Calculated properties

- Hf5ZrN6 [C2/m]: SCAN average DOS within approximately ±0.4 eV of the Fermi level 0.275 states/eV per atom
- Ti2PbSrO6 [Pmm2], neutral native oxygen interstitial, relative to the pure elements, supercell of 30 atoms: SCAN (remark: doubtful: it includes the strain energy of another functional's geometry) formation enthalpy 0.92 eV
- 1T-platinum diselenide, atomically thin sheet, layer number N = 1: r²SCAN calculated band gap 1.58 eV; vs observed: PtSe2 (1T trilayer, P-3m1): band gap 0.0 eV (few layers, film, 3 layers, 20 K, scanning tunneling spectroscopy)
- orthorhombic zinc germanium nitride [Pna21], (100) surface, film thickness 8.1 Å: MACE-MPA-0 (machine-learned potential) E_surf 1.50 J/m^2
- Mo2Ta [Fmmm], (100) surface, film thickness 7.9 Å: r2SCAN+SOC work function Φ 3.92 eV
- MoSTe [Pm]: LDA average DOS within approximately ±0.4 eV of the Fermi level 0.377 states/eV per atom
- Hf4TiN5 [I4/mmm], Nb substituting for Hf (site 2 of 2), 1 in 20: r²SCAN (remark: doubtful) substitutional energy 1.36 eV
- NbTaTi2Si8 [C222]: GGA-PBEsol average DOS within approximately ±0.4 eV of the Fermi level 0.277 states/eV per atom, energy of mixing ΔE_mix (reference states: TiNbSi4 and TiTaSi4, both in space group F222) -0.092 meV per atom
- MoYSe3 [P3m1], atomically thin sheet, layer number N = 1: LDA energy of cleavage 0.33 J/m^2
- Ni2SrGe2 [I4/mmm], (101) surface, film thickness 11.5 Å: GGA-PBE average DOS within approximately ±0.2 eV of the Fermi level 0.662 states/eV per atom
- FeAl2Co3 [P-3m1]: r2SCAN+rVV10 (remark: doubtful: it includes the strain energy of another functional's geometry) formation energy per atom -0.44 eV atom⁻¹
- W2CuLiNaO8 [P1]: r²SCAN (remark: doubtful: it includes the strain energy of another functional's geometry) energy of mixing ΔE_mix (reference states: Li2CuW2O8 and Na2CuW2O8, both in space group P-1) 6.826 meV per atom